Computed values

When La2ScTiO6 in P4/mmm, #123 is calculated with r2SCAN, the near-Fermi-level density of states (DOS, window half-width ≈ 0.2 eV) is 0.408 states/eV per atom.
We ran PBE on TiMoIr3Co3 in P-4m2, #115 (+2% biaxial strain in the (001) plane, other dimensions held) and found that its near-Fermi-level density of states (DOS, window half-width ≈ 0.2 eV) is 0.763 states/eV per atom, its E(ε) − E(0) is 18.80 meV per atom and its average in-plane normal stress (+ tensile, − compressive) is 11.14 GPa.
When NaLaTa2O6 in P4/mmm (+2% biaxial strain in the (110) plane, other dimensions held) is calculated with PBE, the near-Fermi-level density of states (DOS, window half-width ≈ 0.2 eV) is 0.276 states/eV per atom.
When cobalt monoboride in Pnma, #62 (-0.75% biaxial strain in the (001) plane) is calculated with PBEsol (remark: doubtful), the near-Fermi-level density of states (DOS, window half-width ≈ 0.2 eV) is 0.158 states/eV per atom.
We ran PBEsol on MoSi2-type AlAu2 in I4/mmm and found that its near-Fermi-level density of states (DOS, window half-width ≈ 0.2 eV) is 0.235 states/eV per atom and its average electron speed at the Fermi level is 11.60 10⁵ m/s.
We ran PBEsol on KCuCrN2 in P-4m2, #115 (on the lattice of KCuWN2) (remark: doubtful) and found that its near-Fermi-level density of states (DOS, window half-width ≈ 0.2 eV) is 0.370 states/eV per atom.
We ran RPBE on MnRh2Ti in Fm-3m and found that its near-Fermi-level density of states (DOS, window half-width ≈ 0.2 eV) is 0.318 states/eV per atom, its average electron speed at the Fermi level is 3.780 10⁵ m/s, its spin polarization near the Fermi level is -17.77 % and its max. atomic spin moment m_s is 3.748 μ_B.
We ran LDA on CdZnSeTe in R3m, #160 and found that its near-Fermi-level density of states (DOS, window half-width ≈ 0.2 eV) is 0.355 states/eV per atom and its average electron speed at the Fermi level is 5.387 10⁵ m/s.
We ran r2SCAN on Ge4Si3C in Cm, #8 (-3.6% biaxial strain in the (001) plane) and found that its near-Fermi-level density of states (DOS, window half-width ≈ 0.2 eV) is 0.086 states/eV per atom and its average in-plane normal stress (+ tensile, − compressive) is -7.630 GPa.
When GdNi2Si2 in I4/mmm, #139 is calculated with r2SCAN+rVV10, the near-Fermi-level density of states (DOS, window half-width ≈ 0.2 eV) is 0.613 states/eV per atom, the spin polarization near the Fermi level is -17.63 % and the max. atomic spin moment m_s is 6.825 μ_B.
We ran r2SCAN on Be2YNbSi2 in P-3m1 (-1% biaxial strain in the (0001) plane) and found that its near-Fermi-level density of states (DOS, window half-width ≈ 0.2 eV) is 0.193 states/eV per atom.
When Ti2MoNbRu4 in Pmmm, #47 is calculated with PBE, the near-Fermi-level density of states (DOS, window half-width ≈ 0.2 eV) is 0.881 states/eV per atom.
We ran PBEsol on AlW7 in Cmmm and found that its near-Fermi-level density of states (DOS, window half-width ≈ 0.2 eV) is 0.463 states/eV per atom, its G_Hill is 133.8 GPa, its polycrystalline Young's modulus (Hill) is 347.4 GPa, its Poisson's ratio (Voigt–Reuss–Hill average) is 0.298, its longitudinal wave speed c_L in a polycrystal is 5.154 km s⁻¹ and its transverse acoustic velocity v_T in polycrystalline form is 2.763 km s⁻¹.
We ran PBE on CuAl in P4/mmm, #123 and found that its near-Fermi-level density of states (DOS, window half-width ≈ 0.2 eV) is 0.314 states/eV per atom.
When δ′-dititanium nitride (-2% biaxial strain in the (001) plane) is calculated with PBEsol, the near-Fermi-level density of states (DOS, window half-width ≈ 0.2 eV) is 0.382 states/eV per atom, the E(ε) − E(0) is 16.35 meV per atom and the average in-plane normal stress (+ tensile, − compressive) is -10.97 GPa.
We ran r2SCAN on copper in Fm-3m, #225 and found that its near-Fermi-level density of states (DOS, window half-width ≈ 0.2 eV) is 0.285 states/eV per atom, its average electron speed at the Fermi level is 11.41 10⁵ m/s, its G_Hill is 57.83 GPa, its polycrystalline Young's modulus (Hill) is 155.3 GPa, its second-order elastic constant C11 is 202.7 GPa and its second-order elastic constant C12 is 145.2 GPa. In the lab, Cu (Fm-3m) shows a shear modulus of 44 GPa (approximate value), a Young's modulus of 125 GPa (fcc, 298 K), a C11 of 168 GPa (fcc, single crystal, 298 K) and a C12 of 121.4 GPa (single crystal, 300 K).
When Co2PtPdSi2 in P-4m2, #115 is calculated with WC, the near-Fermi-level density of states (DOS, window half-width ≈ 0.2 eV) is 0.513 states/eV per atom.
When a sheet of TiReS4 (+1.5% biaxial strain in its plane) is calculated with rSCAN, the near-Fermi-level density of states (DOS, window half-width ≈ 0.2 eV) is 0.243 states/eV per atom.
When ordered Si0.5Ge0.125Sn0.375 in Cm, #8 is calculated with r2SCAN+rVV10, the near-Fermi-level density of states (DOS, window half-width ≈ 0.2 eV) is 0.016 states/eV per atom.
We ran PBEsol on MoAl3 in P4/mmm and found that its near-Fermi-level density of states (DOS, window half-width ≈ 0.2 eV) is 0.565 states/eV per atom and its average electron speed at the Fermi level is 5.487 10⁵ m/s.
When BaCaNb2O6 in P4mm is calculated with vdW-DF-cx, the near-Fermi-level density of states (DOS, window half-width ≈ 0.2 eV) is 0.244 states/eV per atom.
When Cr3Ge in Pm-3m (-2.25% biaxial strain in the (111) plane) is calculated with PBEsol+SOC (remark: doubtful: the average over energy may be far from the value at the Fermi level itself, and can even change the other way), the near-Fermi-level density of states (DOS, window half-width ≈ 0.2 eV) is 1.373 states/eV per atom.
We ran LDA (VWN) on SrMg in Pm-3m, #221 (on the lattice of SrCd) and found that its near-Fermi-level density of states (DOS, window half-width ≈ 0.2 eV) is 0.759 states/eV per atom and its average electron speed at the Fermi level is 4.859 10⁵ m/s.
When cadmium germanium diphosphide in R3m, #160 is calculated with LDA, the near-Fermi-level density of states (DOS, window half-width ≈ 0.2 eV) is 0.265 states/eV per atom.